| crystal | space group | system | method | remark | ionization energy [eV] | observed |
|---|---|---|---|---|---|---|
| ordered Cs₀.₆K₀.₄Cl(110) slab | P4/mmm | 8.6 Å thick layer | DFT-PBE | - | 5.33 | - |
| AlInPAs(112̄0) slab | P3m1 | 10.3 Å thick layer | revPBE | - | 5.12 | - |
| Al₃GaN₃P(112̄0) slab | P3m1 | 5.0 Å thick layer | DFT-PBE | - | 5.14 | - |
| GeS | R3m | (11-20) surface, 22.6 Å film | DFT-PBEsol | - | 4.67 | GeS (orthorhombic (GeS-type, Pnma)): ionisation energy 5.7 eV (photoemission) |
| ordered Sr₀.₅Ca₀.₅Te(110) slab | P4/mmm | 16.2 Å thick layer | LAK | - | 4.79 | - |
| Al₆C₃SeS₂ | - | thin (101̄0)-oriented layer, t_film ≈ 10 Å, surface ∥ parent {11-20}_hex, In replacing the outermost Al | HSE06@PBE | - | 5.03 | - |
| BiSb3Te6 | Cm | sheet, 2 layers | DFT-r2SCAN | - | 4.79 | - |
| InGaSe2 | - | Pb substituting for In in a sheet, 1 in 8 | DFT-PBEsol | doubtful | 4.66 | - |
| hafnium orthosilicate(100) slab | P4̄2₁m | 9.0 Å thick layer | revTPSS | - | 7.37 | - |
| Cd₂P₃I(001) slab | C2/c | 7.4 Å thick layer | revPBE | doubtful: a missing or small moment may come from starting with too little spin, or none | 4.68 | - |
| Y2Si3N4O3 | P-421m | (100) surface, 3.8 Å film | PBE0@PBE | - | 6.31 | - |
| PbFI | P4/nmm | sheet, 1 layer | rev-vdW-DF2 | - | 6.68 | - |